Simulation summary

HSE06+D3 run on C15b Ni5Zr finished: m_spin(Zr) = 0.25 μB, m_spin(Ni) = 1.00 μB
r²SCAN+D4 run on C15 Fe2Zr in #227 finished: m_spin(Zr) = 0.71 μB, m_spin(Fe) = 2.49 μB [lab value: ordered moment = 0.32 μB (for Zr, opposite to the moments of iron, at 4.2 K, by polarised neutron diffraction, on a single crystal), ordered moment = 1.56 μB (MgCu2 type, for Fe)]
B3LYP run on Au2Zr in #139 finished: m_spin(Zr) = 0.23 μB
vdW-DF2 run on CoZr2 in #140 finished: m_spin(Zr) = 0.00 μB, m_spin(Co) = 0.00 μB
AM05 run on B2 ZrCo in Pm-3m finished: m_spin(Zr) = 0.00 μB, m_spin(Co) = 0.00 μB